Simulation summary

Formula; Symmetry; System; measured; Method; Remark; Result
hexagonal perovskite Ta4Ba5O15; -; -; -; r2SCAN; without LO-TO splitting; top zone-centre optical mode 863 cm⁻¹
YNbO4; Cmcm; -; YNbO4 (C2/c): optical gap = 4.3 eV (luminescence excitation spectrum); PBEsol; -; calculated minimum direct band gap 4.196 eV
ZnRu2V; #123; -; -; vdW-DF3-opt2; -; elastic-constant Debye temperature TD 424.4 K
GaIn6P2As5; #160; -; -; r2SCAN; doubtful: the gap is so narrow that the bands may be crossed or inverted; calculated band gap Eg 0.09 eV
HfCdN2; #166; same cell size and shape as MgHfN2; -; GAM; -; minimum optical phonon frequency ω_min at the Γ point (imaginary modes negative) 96.35 cm⁻¹
MnRuNiAl; F-43m; +2.25% uniaxial strain along [001], other dimensions held; -; SevenNet-0 (machine-learned potential); -; minimum optical phonon frequency ω_min at the Γ point (imaginary modes negative) 119.2 cm⁻¹
Zn2Pd2Ca; #69; -; -; SOGGA11; -; DOS near EF (about ±0.4 eV) 0.363 states/eV per atom
MgCdZn2Se4; I-42m; -; -; MGGAC; -; hole effective mass (harmonic mean over directions) 0.439 m_0
AlPt2Ni2; #12; -; -; r2SCAN; -; "DOS near EF (about ±0.4 eV) 1.078 states/eV per atom; largest normal-mode wavenumber at the simulation cell's Brillouin-zone center 331.3 cm⁻¹; formation energy referenced to the I4/m phases of Ni4Al and Pt4Al -83.91 meV per atom"
ZnIr2Y2; #71; -; -; PET-MAD-S 1.6 (machine-learned potential); -; minimum optical phonon frequency ω_min at the Γ point (imaginary modes negative) 92.37 cm⁻¹
LaNiCuGa; R3m; +3% uniaxial strain along [1-100]; -; r2SCAN+rVV10; -; "DOS near EF (about ±0.2 eV) 0.672 states/eV per atom; mean magnitude of the group velocity on the Fermi surface 4.018 10⁵ m/s; E_strain 5.671 meV per atom; axial stress under uniaxial loading (tensile positive) 3.169 GPa"
SnCl4; P-43m; -; -; rev-vdW-DF2; -; minimum optical phonon frequency ω_min at the Γ point (imaginary modes negative) 79.10 cm⁻¹
BeNaRb2F6; #225; -; -; LAK; doubtful: the average over energy may be far from the value at the Fermi level itself, and can even change the other way; DOS near EF (about ±0.2 eV) 1.365 states/eV per atom
PdPt2Sn4; Cm; -; -; MACE-MPA-0 (machine-learned potential); -; formation energy from the elements -0.49 eV atom⁻¹
Bi2Zr3; #166; -; -; r2SCAN+rVV10; -; atomic volume 25.6 Å³/atom
In2SiBi2; #12; -; -; LDA; doubtful: it includes the strain energy of another functional's geometry; formation energy from the elements 0.22 eV atom⁻¹
Nb3HfSi2C6; #156; same cell size and shape as HfTi3Si2C6; -; SOGGA11; -; calculated band gap Eg 0.00 eV
AlGa2B3N2P4; #8; (001) biaxial strain, ε = +0.75%; -; PET-OMAD-S (machine-learned potential); -; atomic volume 13.1 Å³/atom
SnSe2O6; #14; -; a = 4.784, b = 8.529, c = 6.943 Å (single crystal, single-crystal X-ray diffraction, on the paper's own axes), density = 4.68 g/cm³ (β, monoclinic, single crystal, calculated from X-ray cell); r2SCAN; -; "unit-cell parameter a 4.809 Å; unit cell dimension b 8.593 Å; lattice constant c 7.032 Å; crystal density 4.573 g/cc; ⟨dNN⟩ 1.743 Å; angle β between the conventional lattice vectors a and c 111.4 °"
InMoCa2N; #123; -; -; PET-OMat-S (machine-learned potential); -; "Voigt–Reuss–Hill shear modulus 40.90 GPa; Young's modulus (Voigt–Reuss–Hill average) 103.6 GPa; elastic stiffness constant C11 123.9 GPa; elastic stiffness constant C12 1.80 GPa; elastic stiffness constant C13 59.93 GPa; elastic stiffness constant C33 274.4 GPa"
ZnTi3B4; #47; -; -; PBEsol; -; bulk modulus B0 205 GPa
orthorhombic InS; -; -; volume = 23.29 Å³/atom (diffraction); PBEsol; -; atomic volume 23.0 Å³/atom
cubic GaSb; -; +2.25% [110]/[001] shear strain; -; MACE-MPA-0 (machine-learned potential); -; minimum optical phonon frequency ω_min at the Γ point (imaginary modes negative) 197.9 cm⁻¹
BaRuAs; P4/nmm; -; -; HSE06; -; "DOS near EF (about ±0.2 eV) 0.489 states/eV per atom; Voigt–Reuss–Hill shear modulus 20.01 GPa; Young's modulus (Voigt–Reuss–Hill average) 50.06 GPa; elastic stiffness constant C11 122.5 GPa; elastic stiffness constant C12 24.93 GPa; elastic stiffness constant C13 10.82 GPa"
AlInHgTe4; #82; -; -; PBEsol; doubtful; static k value 14.6
Cu3Ni3Sn2; Fmmm; +3% biaxial strain in the (100) plane; -; r2SCAN; -; "first-shell Cu bond distance (max.) 2.768 Å; (100) out-of-plane strain -4.413 %"
B2PAs; #122; -; -; PET-OMAD-S (machine-learned potential); -; formation energy from the elements -0.23 eV atom⁻¹
Ba2N2H; #15; -; -; MVS; -; DOS near EF (about ±0.2 eV) 0.400 states/eV per atom
AlGa5N5As; #156; -; -; MS0; -; atomic volume 12.8 Å³/atom
Mg3SSe2; #71; (001) biaxial strain, ε = +1%; -; SOGGA11; -; "E_strain 1.594 meV per atom; average in-plane normal stress (+ tensile, − compressive) 1.407 GPa"
MgCaGe; #186; -; -; PET-OMAD-S (machine-learned potential); without LO-TO splitting; top zone-centre optical mode 282 cm⁻¹
Al4Ga2La; #65; -; -; r2SCAN; -; "crystal density 4.765 g/cc; ⟨dNN⟩ 2.689 Å; unit-cell parameter a 4.288 Å; unit cell dimension b 14.74 Å; lattice constant c 4.258 Å; ⟨d⟩ from the La site to its 16 NNs 3.393 Å"